Simulation summary

Calculations on TiV [Pmmn] with PBE yield a density of states within about 0.2 eV of the Fermi energy of 1.366 states/eV per atom.
Calculations on ordered Hg₀.₅Zn₀.₅S₀.₅Te₀.₅ [Pmm2] (+0.8% (001) biaxial strain) with Stillinger-Weber (force field) yield a lowest zone-centre optic mode frequency (negative when imaginary) of 83.85 1/cm.
With PBEsol, we obtain for HfWTi₂O₈ [Cmm2] a cell length a of 6.595 Å, a lattice parameter b of 6.706 Å, a c-axis lattice parameter of 6.041 Å, a D_calc of 7.285 g/cm^3 and an avg. NN distance rNN of 1.962 Å.
Calculations on ordered ZrGe₀.₅Si₀.₅O₄ [P3] (uniaxial strain ∥ [11-20]: +1.5%) with HSE06@PBE yield a calculated direct band gap of 6.296 eV.
Experiment gives GaN (F-43m) a band gap of 3.3 eV (zincblende, 0 K). With GW (G0W0 from LDA), we obtain for zinc-blende GaN [F-43m] a calculated band gap of 3.28 eV.
Calculations on W4S7Se [P3m1] with GFN1-xTB (tight binding) yield an electron effective mass of 0.60 m_0.
Calculations on In4TeSe2S [P3m1] (-2.4% uniaxial strain along [1-100]) with SevenNet-l3i5+D3(BJ) (machine-learned potential) yield a strain energy per atom of 2.074 meV per atom and a σ (uniaxial, tension positive) of -0.889 GPa.
Calculations on ZnSiPBi [R3m] with PBE yield a calculated band gap of 0.00 eV.
With rSCAN, we obtain for HfTi3Si4 [Pm] (-2% biaxial strain in the (001) plane) a density of states within about 0.2 eV of the Fermi energy of 0.275 states/eV per atom.
Calculations on Mg₆Mn₁₆Ge₆Si [Fm-3m] with PBE yield an E_form of -0.07 eV/atom.
With PBE0@PBE, we obtain for GeSi₂O₆ [C222] (+1.2% (100) biaxial strain) a calculated band gap of 7.21 eV.
Experimentally, ZrMo2O8 (C2/c) has a = 11.424, b = 7.93, c = 7.461 Å (single crystal, 293 K, single-crystal X-ray diffraction, on the paper's own axes). Experimentally, unstrained ZrMo2O8 (monoclinic, C2/c) has a density of 4.771 g/cm³ (powder, X-ray density, X-ray diffraction). Calculations on ZrMo₂O₈ [C2/c] (uniaxial strain ∥ [100]: +1%) with PBE yield a cell length a of 11.61 Å, a lattice parameter b of 8.032 Å, a c-axis lattice parameter of 7.577 Å, a D_calc of 4.594 g/cm^3, an avg. NN distance rNN of 1.842 Å and a shortest center-to-vertex distance in the Zr coordination polyhedron of 2.141 Å.
With PBE+D3(BJ), we obtain for MoReS4 [Cm] a D_calc of 6.658 g/cm^3, an avg. NN distance rNN of 2.386 Å, a cell length a of 12.15 Å, a lattice parameter b of 3.119 Å, a c-axis lattice parameter of 5.464 Å and a conventional unit cell angle β of 98.76 deg.
Calculations on TaNbCN [P3m1] (-2.4% biaxial strain in the (0001) plane) with PBEsol yield a density of states within about 0.2 eV of the Fermi energy of 0.343 states/eV per atom, a mean Fermi velocity ⟨vF⟩ of 4.788 10⁵ m/s, a strain energy per atom of 28.92 meV per atom and an average in-plane stress (σxx + σyy)/2 (tensile > 0) of -18.96 GPa.
Calculations on Hg₂AsI [R3m] with PBEsol yield an average volume per atom of 33.4 Å^3/atom.
In experiments on unstrained Ti (hexagonal), the band gap is 0 eV (a metal, no gap). Calculations on Ti [P6/mmm] (+1.6% biaxial strain in the (11-20) plane, other dimensions held) with PBEsol yield a calculated band gap of 0.00 eV.